DFT results

Formula; Symmetry; System; lab value; Method; Remark; Result
scandium gallium nitride (ScGaN2); P3m1; (11-20) surface, thickness t = 5.1 Å; -; SCAN; doubtful: it includes the strain energy of another functional's geometry; surface energy σ 1.61 J/m²
intermetallic TiTaCoAl3; Amm2; (0 1 0) surface, thickness t = 3.8 Å; -; MACE-MPA-0 (machine-learned potential); -; surface energy σ 1.65 J/m²
indium aluminum nitride (InAl2N3); Cmc21; -; -; LDA; -; "theoretical largest spacing between adjacent energy levels near the Fermi level 1.974 eV; theoretical HOMO-LUMO energy gap ΔE_HL 1.974 eV"
titanium oxide (TiO2); P3121; (10-11) surface, thickness t = 3.9 Å; bulk TiO2 (anatase, I41/amd): smallest direct gap 3.5 eV; r2SCAN; doubtful; theoretical lowest direct band-gap energy E_dir 3.105 eV
GeSi5; P3m1; (11-20) surface, H-terminated 3.9 Å slab; -; PBEsol; -; ionisation energy 5.04 eV
copper indium gallium selenide (Cu2InGaSe4); I-4; Mg_Cu (site 1 of 2), substitution level 1/8; -; PBE+rVV10L; doubtful: it includes the strain energy of another functional's geometry; substitution energy E_sub -0.94 eV
intermetallic LiIr; P-6m2; (11-20) surface, thickness t = 7.9 Å; -; PBEsol; -; "average nearest-neighbor distance 2.557 angstrom; vertical distance between the film's topmost and bottommost nuclei 7.276 angstrom; closest atom–atom distance 2.472 angstrom"
Fe4Co6AlGa; I4/mmm; -; -; PBEsol; doubtful: it includes the strain energy of another functional's geometry; formation enthalpy -0.17 eV atom⁻¹
GeSi4C; Imm2; (010) surface, 7.3 Å film; -; PBEsol; -; "average nearest-neighbor distance 2.142 angstrom; vertical distance between the film's topmost and bottommost nuclei 6.300 angstrom; closest atom–atom distance 1.916 angstrom"
MoSTe; P-3m1; As_S, substitution level 1/8; -; LDA; -; theoretical HOMO-LUMO energy gap ΔE_HL 0.000 eV
indium gallium aluminum antimonide (InGa4AlSb6); P3m1; Zn_Ga (site 4 of 4), substitution level 1/12; -; PET-OMAD-S (machine-learned potential); -; substitution energy E_sub 0.43 eV
Hf3GeO8; P-43m; neutral F interstitial, 24-atom cell; -; LDA; doubtful: the moment doesn't fit the electron count, so bands are partly filled on this k-mesh; "theoretical largest spacing between adjacent energy levels near the Fermi level 4.048 eV; theoretical HOMO-LUMO energy gap ΔE_HL 0.000 eV"
CHfN2Ti2; Imm2; (0 1 0) surface, thickness t = 8.7 Å; -; optB86b-vdW; -; work function Φ 3.20 eV
Hf4Sn2SiGeO16; Pmmm; -; -; SevenNet-0+D3(BJ) (machine-learned potential); -; "polycrystalline shear wave velocity 3.476 km/s; elastic Debye temperature θ_D 512.2 K"
cobalt gallium arsenide (Co2GaAs); P21; -; -; PBE; -; frequency of the lowest Γ-point optical mode (negative values denote imaginary frequencies) 117.0 cm-1
tungsten molybdenum selenide (WMoSe4); P-6m2; -; -; PBE+D3(BJ); -; "lattice constant a 3.276 angstrom; length of lattice vector c 12.74 angstrom"
Y4AgHg2In; R-3m; (11-20) surface, 7.8 Å film; -; PBEsol; -; theoretical electronic band gap 0.00 eV
Pb3S2Se; P-1; -; -; r²SCAN+rVV10; -; "theoretical largest spacing between adjacent energy levels near the Fermi level 0.631 eV; theoretical HOMO-LUMO energy gap ΔE_HL 0.631 eV"
monoclinic HfO2; P21/c; (0 0 1) surface, thickness t = 7.8 Å; HfO2 (phase not stated): electron affinity 2.5 eV; PW91; -; electron affinity (EA) 2.81 eV
europium oxide (EuO); Fm-3m; -; volume 17.01 Å³/atom (diffraction); MACE-MPA-0 (machine-learned potential); -; volume 16.4 A^3/atom
CaIrSi3; I4mm; As substituting for Si (5-fold site), 1 in 15; -; PBE; -; D(E) averaged from about 0.4 eV below to about 0.4 eV above E_F 0.346 states/eV per atom
BiSbSnTe4; R3m; 2D form, thickness 1 layer; -; r²SCAN+rVV10; -; theoretical lowest direct band-gap energy E_dir 0.904 eV
AlAs2GaIn2P2; Fmm2; -; -; GW (G0W0 from PBEsol); -; theoretical electronic band gap 1.25 eV
CSiTi2; Pmc21; (0 1 0) surface, thickness t = 9.4 Å; -; PET-OMat-S (machine-learned potential); -; surface energy σ 1.94 J/m²
4H diamond (C); P63/mmc; (0001) surface, 4.1 Å film, hydrogen-capped; -; MACE-MPA-0 (machine-learned potential); -; surface energy referenced to the bulk and molecular H2 -1.646 J/m²
hcp Sr; -; (10-10) surface, thickness t = 14.5 Å; -; PBE; -; D(E) averaged from about 0.2 eV below to about 0.2 eV above E_F 1.432 states/eV per atom
PdSiTi4; P-6m2; (11-20) surface, thickness t = 9.0 Å; -; PW91; -; surface energy σ 1.95 J/m²
intermetallic TiTaCo6; P4/mmm; neutral v_Co (next to 8 Co and 4 Ti), 32-atom simulation cell; -; LDA; -; D(E) averaged from about 0.4 eV below to about 0.4 eV above E_F 1.231 states/eV per atom
BiSbSe2Te; R3m; sheet, 2 layers; -; HSE06; doubtful; ionisation energy 5.55 eV
WMoO6; Pm; sheet, 2 layers; -; rev-vdW-DF2; -; cleavage energy 0.32 J/m²
NaScPd2; P4/mmm; (110) surface, 9.1 Å film; -; PBE; -; "average nearest-neighbor distance 2.792 angstrom; vertical distance between the film's topmost and bottommost nuclei 7.398 angstrom; closest atom–atom distance 2.643 angstrom"
Ge4Si3C; P3m1; (11-20) surface, 3.7 Å film; -; PBEsol; -; surface energy σ 0.62 J/m²